Simulation summary

cubic antiperovskite Ca3SnO, +0.75% (111) biaxial strain; DFT-r2SCAN (remark: without LO-TO splitting); highest zone-center phonon 292 cm-1
RbYS2 [P63/mmc, #194], +2.25% (10-10) biaxial strain; PET-OMat-S (machine-learned potential); energy relative to the unstrained cell 7.128 meV/atom; mean in-plane stress, positive in tension 1.784 GPa
RbNaSe [P4/nmm]; DFT-PBEsol; hole mass (harmonic mean over directions) 1.117 m_e; shear modulus (Hill average) 11.19 GPa; Young's modulus (Hill average) 28.52 GPa; elastic constant C11 39.45 GPa; elastic constant C12 7.02 GPa
AgAlSiS4 [I-4, #82]; DFT-PBEsol (remark: without LO-TO splitting); highest zone-center phonon 507 cm-1
Mg4SnSe5 [Immm]; optB88-vdW; formation energy -1.2 eV/atom
B2 NiMn, +4.5% [111] uniaxial strain, lateral dimensions fixed; r2SCAN-L; magnetic moment 2.3 μB/atom
TaFeAuAl [F-43m, #216]; DFT-r2SCAN (remark: not the ground state); formation energy -0.1 eV/atom
vacancy-ordered double perovskite Rb2SnCl6 [Fm-3m]; MS-B86bl; formation energy -1.5 eV/atom [expt.: formation enthalpy -1529 kJ/mol, or -1.761 eV/atom (powder, 298 K, solution calorimetry)]
SrCaO2 [I41/amd, #141]; DFT-HSE06; calculated band gap 5.0 eV
Pb2SeTe [P4/nmm, #129]; DFT-HSE06; calculated band gap 0.8 eV [expt.: PbSe0.5Te0.5 (alloy, Fm-3m): band gap 0.3 eV (300 K, optical gap)]
Sr2LaCu [P4mm, #99], lattice parameters set to Ca2LaCu values; DFT-r2SCAN; mean distance to the nearest neighbour 3.210 Å; mean distance from the Sr site to its first shell of neighbours 3.787 Å
BiInF4 [C2/c, #15]; DFT-r2SCAN; mean distance from the Bi site to its 6 nearest neighbours 2.276 Å